DFT results

At the PBEsol level, VO2(B) [C2/m] shows a mean atomic volume of 11.1 Å³ per atom. Measurements on it find a volume of 11.42 Å³/atom (diffraction).